Computed values

| Crystal | Space group | System | Theory | Remark | Result | observed |
|---|---|---|---|---|---|---|
| Sr3Cr2WO9 | P63/mmc | - | PBE+U | - | computed gap between filled and empty bands at the mesh's k-points, which can be wider than the band gap (0 if under 0.1 eV) 2.87 eV | - |
| Nb2C | P-3m1 | +0.75% uniaxial strain along [11-20] | GGA-PBE | - | volume 14.1 Å³ per atom | - |
| CsCuBr3 | C2221 | ε_biax = -1.5% in the (010) plane | GGA-PBEsol | - | energy relative to the unstrained cell 1.369 meV/atom; mean in-plane stress, positive in tension -0.526 GPa | - |
| ordered W0.25Mo0.75Ru | P-6m2 | - | MACE-MPA-0 (machine-learned potential) | - | shear modulus (Hill average) 84.06 GPa; Young's modulus (Hill average) 228.9 GPa; elastic constant C11 379.7 GPa; elastic constant C12 210.1 GPa; elastic constant C13 211.3 GPa; elastic constant C33 470.6 GPa | - |
| chalcopyrite MgSiN2 | I-42d | - | CHGNet 0.3.0 (machine-learned potential) | without LO-TO splitting | highest zone-center phonon frequency 747 cm⁻¹ | MgSiN2 (wurtzite-derived orthorhombic, Pna21): highest zone-centre phonon = 1026 cm⁻¹ (powder, Raman) |
| ordered MoS0.5Se1.5 | Imm2 | ε_biax = +1% in the (010) plane | DFT-LDA | - | volume 19.3 Å³ per atom | - |
| Bi4CoNi3O12 | P-1 | - | PBE+U | - | net magnetic moment 0.05 μB per atom | - |
| In6TeSe2S3 | Cm | - | r2SCAN+D3(BJ) | - | hole mass (harmonic mean over directions) 0.229 m_e | - |
| kalsilite (KAlSiO4) | P63 | +1% biaxial strain in the (0001) plane | GGA-PBEsol | without LO-TO splitting | highest zone-center phonon frequency 1102 cm⁻¹ | - |
| Hf2ZrBC2 | P3m1 | - | GGA-PBEsol | - | density of states within about 0.2 eV of the Fermi level 0.241 states/eV per atom | - |
| NiSi2 | Fm-3m | - | GFN1-xTB (tight binding) | - | lowest optical phonon at the zone centre (negative if imaginary) 175.1 cm⁻¹ | - |
| NbMoSe2S2 | P3m1 | ordered P3m1 structure with 20% unlike-atom pairs | r2SCAN+D3(BJ)-ATM+SOC | doubtful: it includes the strain energy of another functional's geometry | energy relative to the P3m1 order with 40% unlike pairs -9.124 meV/atom | - |
| L12 Pt3Fe | Pm-3m | - | WC | not the ground state | net magnetic moment 1.07 μB per atom | Fe0.25Pt0.75 (alloy, Fm-3m): saturation moment per atom = 0.94 μB (4.2 K, magnetization) |
| Pt2Pb7Sn | Cm | - | PET-OMAD-S (machine-learned potential) | - | bulk modulus 47 GPa | - |
| Ni2AuSn | Fm-3m | - | GGA-PBE | - | density of states at the Fermi level 0.553 states/eV per atom; mean Fermi velocity 6.520 10⁵ m/s; shear modulus (Hill average) 26.10 GPa; Young's modulus (Hill average) 73.94 GPa; elastic constant C11 155.6 GPa; elastic constant C12 143.4 GPa | - |
| Sc2InAlN4 | P4/mmm | - | PET-OMat-S+D3(BJ) (machine-learned potential) | - | formation energy -1.26 eV per atom | - |